NiIn (P6/mmm): calculated and measured properties

### Formation energy
| source | value | notes |
|---|---|---|
| BEEF-vdW | -0.158 eV/atom | calculated |
| measured | -47.35 kJ/mol, or -0.2454 eV/atom | formation enthalpy, 298.15 K, experimental value quoted from Schmid |
| measured | -47.3 kJ/mol, or -0.245 eV per atom | formation enthalpy, at 298 K |